DFT results

When CaAl₂O₄ (P2₁/m) is calculated with an estimate of Ce³⁺'s light (r2SCAN+U ΔSCF and a learned potential's force constants), the estimated Stokes shift of Ce³⁺ is 0.20 eV and the estimated width of each of Ce³⁺'s two emission bands at 300 K is 194 meV.
We ran an estimate of Ce³⁺'s light (r2SCAN+U ΔSCF and a learned potential's force constants) on La₂SnO₅ (Pnma) (remark: in a strongly distorted host) and found that its estimated Stokes shift of Ce³⁺ is 0.68 eV and its estimated width of each of Ce³⁺'s two emission bands at 300 K is 349 meV.
We ran an estimate of Ce³⁺'s light (PBEsol ΔSCF and a learned potential's force constants) on Gd₃AlO₆ (Cmc2₁) and found that its estimated Stokes shift of Ce³⁺ is 0.34 eV and its estimated width of each of Ce³⁺'s two emission bands at 300 K is 241 meV.
We ran an estimate of Ce³⁺'s light (PBEsol ΔSCF and a learned potential's force constants) on Lu₂Si₂O₇ (C2/m) and found that its estimated Stokes shift of Ce³⁺ is 0.13 eV and its estimated width of each of Ce³⁺'s two emission bands at 300 K is 156 meV.